First-principles data

crystal	space group	case	observed	functional	remark	result
rhombohedral ScGaAl2O6	R3	under biaxial strain of +3% in the (0001) plane	-	HSEsol	-	calculated band-gap energy 5.2 eV
trigonal Mg3Cd3S5Se	P3m1	-	-	revPBE	doubtful: it includes the strain energy of another functional's geometry	formation energy per atom -1.0 eV per atom
cubic HfC	Fm-3m	lattice fixed to that of TaC	unstrained HfC (Fm-3m): Poisson's ratio 0.166 (polycrystal, 95% dense, 298 K), Debye temperature 549 K (calorimetric, per gram-atom of alloy, low-temperature heat capacity)	PBE	-	Hill-averaged Poisson ratio 0.235; polycrystalline longitudinal sound velocity 6.952 km s⁻¹; transverse sound velocity vt of the polycrystalline aggregate 4.092 km s⁻¹; elastic Debye temperature θD 602.9 K
monoclinic BiSbSe3	C2	-	-	PBEsol	-	electron effective mass 0.17 m_0
monoclinic Sc5GaN6	C2/m	-	-	PBEsol	-	lowest optical-branch frequency at the BZ center (negative for an imaginary mode) 97.74 cm⁻¹
Sc3Co13B2	P6/mmm	-	-	PBE	-	length of lattice vector a 4.824 angstrom; cell parameter along the c axis 10.80 angstrom
tetragonal HfTi2N3	I4/mmm	-	-	LDA	doubtful: it includes the strain energy of another functional's geometry	formation energy per atom -2.4 eV per atom
MnFe2	Cmmm	+1% biaxial strain in the (001) plane	-	LDA	-	net spin moment 1.7 μB/atom
cubic Ba2CoMoO6	Fm-3m	-	ordered moment 2 μB (for Co, 4 K, neutron diffraction)	r2SCAN	-	electronic DOS in a window of about ±0.2 eV centered on the Fermi energy 0.463 states/eV per atom; DOS spin polarization near EF -100 %; largest local spin magnetic moment μ_spin 2.645 μ_B
rhombohedral NaLiNb2O6	R3	-	-	WC	-	cell volume per atom 12 Å³ per atom
B2 AuMg	Pm-3m	-	-	r2SCAN	-	electronic DOS in a window of about ±0.2 eV centered on the Fermi energy 0.258 states/eV per atom; average vF 13.66 10⁵ m/s
anti-CdCl2-type Cs2O	-	under biaxial strain of -1.5% in the (0001) plane	-	r2SCAN	-	lowest optical-branch frequency at the BZ center (negative for an imaginary mode) 51.99 cm⁻¹